Cu2MgIn2Se5 (space group Cm) was studied in GGA-PBEsol, where its bulk elastic modulus equals 59 GPa.
Cd4SSeTe2 (space group I-42m) was studied in Stillinger-Weber (force field), where its bulk elastic modulus equals 48 GPa.
Cd2MgS4Zn (space group P-42m) was studied in PET-OMat-S+D3(BJ) (machine-learned potential), where its bulk elastic modulus equals 62 GPa.
Within GGA-PBEsol, Ca2RhNiGe2 (space group P-4m2) is found to have a bulk elastic modulus of 63 GPa.
BaCuF3 (space group Pm-3m) was studied in PET-MAD-S 1.6 (machine-learned potential), where its bulk elastic modulus equals 74 GPa.
BiCa2K2Sb (space group P4mm) was studied in GGA-PBEsol, where its bulk elastic modulus equals 19 GPa.
ZrTiAu8 (space group P4/m) was studied in PET-OMAD-S (machine-learned potential), where its bulk elastic modulus equals 163 GPa.
Cs4Mg2SiSn (space group Amm2) was studied in PET-OMat-S (machine-learned potential), where its bulk elastic modulus equals 11 GPa.
Within GGA-PBEsol, Ag2HgPbSTe3 (space group Cm) is found to have a bulk elastic modulus of 45 GPa.
Within PET-OMAD-S (machine-learned potential), S9W2Y2 (space group P-1) is found to have a bulk elastic modulus of 45 GPa.
MgNa2SiTe4 (space group I-4) was studied in r²SCAN (remark: doubtful: it relaxed to a cell whose proportions differ from the given one's by over 8%), where its bulk elastic modulus equals 20 GPa.
BiSb3Te6 (space group Pm) was studied in rVV10, where its bulk elastic modulus equals 34 GPa. Experimentally, BiSb3Te6 (alloy, R-3m) has a bulk modulus of 39 GPa (ultrasonic pulse-echo).